tetrataenite (FeNi) by vdW-DF2 -> average volume per atom 12 Å³/atom; vs lab value: volume = 11.49 Å³/atom (diffraction)
Cu2GeTe3 [Imm2], -0.75% uniaxial strain along [001] by PET-OMat-S (machine-learned potential) -> average volume per atom 27 Å³/atom
MgTe [R3m], at 1 GPa by PBEsol -> average volume per atom 33 Å³/atom; vs lab value: MgTe (P63mc) at ambient pressure: volume = 32.42 Å³/atom (diffraction)
HfRuGa5 [P4/mmm] by vdW-DF3-opt1 -> average volume per atom 17 Å³/atom
rhombohedral F6In2RbY [R3] by SevenNet-0 (machine-learned potential) -> average volume per atom 24 Å³/atom
rhombohedral Pb4SSe2Te [R3m], at 4 GPa by r²SCAN+rVV10 -> average volume per atom 28 Å³/atom
hexagonal BaCu2Pt3 [P6/mmm] by LDA -> average volume per atom 17 Å³/atom
orthorhombic Cl2LiO4Sb3 [Amm2], +2% biaxial strain in the (100) plane by PBEsol -> average volume per atom 17 Å³/atom
rhombohedral Fe2InNi2 [R-3m] by PBEsol -> average volume per atom 13 Å³/atom
trigonal AsGa2InN2 [P3m1] by LDA -> average volume per atom 16 Å³/atom
β-cristobalite SiO2 [I-42d] by non-SCC DFTB (tight binding) -> average volume per atom 14 Å³/atom; vs lab value: SiO2 (P3221): volume = 13.03 Å³/atom (diffraction)
M-yttrium tantalate, +3% uniaxial strain along [100] by r2SCAN -> average volume per atom 12 Å³/atom; vs lab value: unstrained YTaO4 (P2/c): volume = 12.22 Å³/atom (diffraction)
monoclinic S5Ta2 [C2/m] by MS-PBEl -> average volume per atom 31 Å³/atom
GaBr2I [C2/m] by LDA -> average volume per atom 34 Å³/atom
monoclinic CsNaO2Pd [C2/m] by mBEEF -> average volume per atom 20 Å³/atom
rhombohedral CsO8RbSe2Sr [R3m] by WC -> average volume per atom 17 Å³/atom